DFT results

| compound | symmetry | system | functional | remark | result | observed |
|---|---|---|---|---|---|---|
| hexagonal BN | P-6m2 | free-standing 2D crystal, 5 layers thick | HSE06@PBE | - | calculated energy band gap 5.68 eV | BN (P-6m2): optical gap = 6.1 eV (film, 1 layer, 10 K, deep-UV reflectance and photoluminescence) |
| hexagonal GaN | - | (10-10) surface plane, 13.9 Å thick layer | DFT-PBEsol | - | E_vac − E_CBM 4.31 eV | electron affinity = 4.06 eV ((10-10) face, scanning tunnelling spectroscopy in vacuum) |
| orthorhombic Pd-Au-Pb compound PdAuPb8 | C222 | - | PET-MAD-S 1.6 (machine-learned potential) | doubtful: the cell and its end members may not have kept one structure | energy of mixing ΔE_mix (reference states: AuPb4 and PdPb4, both in space group Ccce) -3.181 meV atom⁻¹ | - |
| antifluorite Mg2Ge | Fm-3m | neutral Mg vacancy, 24-atom cell, Mg-rich | DFT-r2SCAN | doubtful: it includes the strain energy of another functional's geometry | formation energy 1.90 eV | - |
| Sc2TaNbO8 | Cmmm | - | DFT-PBE | - | formation enthalpy -3.08 eV per atom | - |
| BiOBr | - | free-standing 2D crystal | DFT (LDA) | - | ionization potential (IP) 7.52 eV | - |
| trigonal Pb3C2Ge | P3m1 | boron on the carbon site (B_C) (site 2 of 2), doped with 12.5% boron | DFT-r2SCAN | - | density of states within about 0.4 eV of the Fermi energy 0.177 states/eV per atom | - |
| Al2SeS | - | sheet | RPBE | doubtful | E_vac − E_CBM 3.86 eV | - |
| rhombohedral B2NP | R3m | (11-20) surface plane, 5.8 Å thick layer | DFT-r2SCAN | - | ⟨dNN⟩ 1.573 Å; film thickness t from the outermost nuclear positions 5.440 Å; separation of the closest pair of atoms 1.433 Å | - |
| hexagonal YPdAl | P-62m | - | DFT-PBEsol | - | density of states within about 0.4 eV of the Fermi energy 0.652 states/eV per atom | - |
| trigonal indium aluminum nitride In5AlN6 | P3m1 | neutral vacancy on the nitrogen sublattice (V_N) (site 6 of 6), 36 atoms per supercell, pure elements as reference | DFT-PBE | doubtful: it includes the strain energy of another functional's geometry | formation energy 2.14 eV | - |
| Na6SbBi | P-6m2 | (11-20) surface, 13.6 Å film | DFT-r2SCAN | - | ionization potential (IP) 3.62 eV | - |
| monoclinic Cd6Te5Se | Cm | - | vdW-DF | - | average electron effective mass 0.04 mₑ | - |
| Rh | - | slab cut parallel to the (111) plane, thickness of about 11 Å, with substitution of the outermost Rh by Ni | DFT-PBEsol | - | electron work function 4.93 eV | - |
| ThCr2Si2-type Co2SrP2 | - | (101) surface plane, 7.1 Å thick layer | DFT (LDA) | - | electron work function 4.42 eV | - |
| hexagonal VPBr | P6_3mc | chlorine on the bromine site (Cl_Br), site fraction 1/8 | PBE+D3(BJ) | - | substitutional energy -0.39 eV | - |
| hexagonal mercury sulfide HgS | P6_3mc | (10-10) surface plane, 7.2 Å thick layer | DFT-PBE | - | ionization potential (IP) 5.02 eV | HgS (phase not stated): ionisation energy = 5.9 eV (photoelectric threshold) |
| monoclinic Bi2Sb2Se3Te3 | Cm | free-standing 2D crystal, 1-layer slab | PBE+D3(BJ) | doubtful | E_vac − E_CBM 4.69 eV | - |
| InSb3Se3TeS2 | - | free-standing 2D crystal | DFT-PBEsol | - | length of lattice vector a 3.961 Å; lattice constant b 6.930 Å; ⟨dNN⟩ 2.718 Å; thickness between the outermost atoms 6.914 Å; mean interatomic distance between tellurium and its 3 nearest neighbouring atoms 3.023 Å; mean interatomic distance between sulfur and its 3 nearest neighbouring atoms 2.730 Å | - |
| orthorhombic HfSiO4 | Cmmm | (010) surface plane, 6.5 Å thick layer | DFT (LDA) | doubtful: it includes the strain energy of another functional's geometry | γ_surf 1.42 J/m^2 | - |
| 1T-VTe2 | P-3m1 | free-standing 2D crystal, 1-layer slab | PBE+D3(BJ) | - | magnetic moment per atom 0.25 μB/atom | - |
| Ru2TeSe3 | P21 | - | PET-OMat-S (machine-learned potential) | - | transverse sound velocity vt of the polycrystalline aggregate 3.135 km/s; θD^el 387.2 K | - |
| VS2 | P-3m1 | sheet, 3 layers | PBE+D3(BJ) | - | electron work function 5.50 eV | - |
| tetragonal Mo-Co-Ni compound Mo2Co2Ni | I4/mmm | (110) surface plane, 3.7 Å thick layer | DFT (LDA) | - | magnetic moment per atom 0.66 μB/atom | - |
| tetragonal Nb-W compound NbW3 | P4/mmm | - | DFT-PBEsol | - | G_VRH 128.2 GPa; polycrystalline Young's modulus (Hill) 334.9 GPa; Poisson's ratio (Voigt–Reuss–Hill average) 0.306; longitudinal sound velocity vl (polycrystalline) 5.246 km/s; transverse sound velocity vt of the polycrystalline aggregate 2.774 km/s; θD^el 365.9 K | - |
| Y2Ge2Te5 | P-3m1 | Sn substituting for Ge, 1 in 8 | rVV10 | - | substitutional energy -0.36 eV | - |
| CrPCl | P3m1 | - | DFT-HSE06 | - | calculated energy band gap 1.22 eV | - |
| Sn3SiS4Se4 | P1 | - | MACE-MPA-0 (machine-learned potential) | - | formation enthalpy -0.39 eV per atom | - |
| marcasite-type FeP2 | - | (010) surface plane, 14.1 Å thick layer | r2SCAN+rVV10 | doubtful | ionization potential (IP) 5.45 eV | - |
| orthorhombic cobalt nickel boride CoNiB2 | Pmn2_1 | (100) surface plane, 4.5 Å thick layer | DFT-PBEsol | - | electron work function 5.34 eV | - |
| trigonal InGaAsSb | P3m1 | (11-20) surface plane, 6.6 Å thick layer | DFT-PBE | - | γ_surf 0.40 J/m^2 | - |
| rhombohedral BiSbSTe2 | R3m | free-standing 2D crystal, 2 layers thick | PBE+D3(BJ) | doubtful | ionization potential (IP) 4.38 eV | - |